| compound | symmetry | system | functional | volume [Å³ per atom] | expt. |
|---|---|---|---|---|---|
| hexagonal boron nitride | - | - | r²SCAN+rVV10 | 8.8 | volume = 9.04 Å³/atom (diffraction) |
| CaSrF$_4$ | R$\bar{3}$m | - | r2SCAN | 14.9 | - |
| Ti2WPd | P4/mmm | - | LAK | 16.4 | - |
| GaInHf$_4$ | C2/m | - | MACE-MPA-0 (machine-learned potential) | 20.8 | - |
| GeSi$_7$ | Cm | -1.6% equibiaxial strain in (001) | PBEsol | 20.0 | - |
| Zn$_2$CdMg$_3$Se$_6$ | P3m1 | - | r2SCAN | 25.5 | - |
| Rb$_2$H$_2$S | C2/c | - | r2SCAN | 23.6 | - |
| Mo$_2$TiSiC$_4$ | P3m1 | - | HSE06 | 12.1 | - |
| ZnMg$_3$O$_4$ | Pmm2 | -1.5% equibiaxial strain in (001) | PBEsol | 11.0 | - |
| AgAuMgSr | R3m | - | HSEsol | 25.1 | - |
| Hg$_3$Mg$_2$SeTe$_4$ | R3m | - | MACE-MPA-0 (machine-learned potential) | 34.9 | - |
| K2ScInO4 | P2/m | - | PBEsol | 13.9 | - |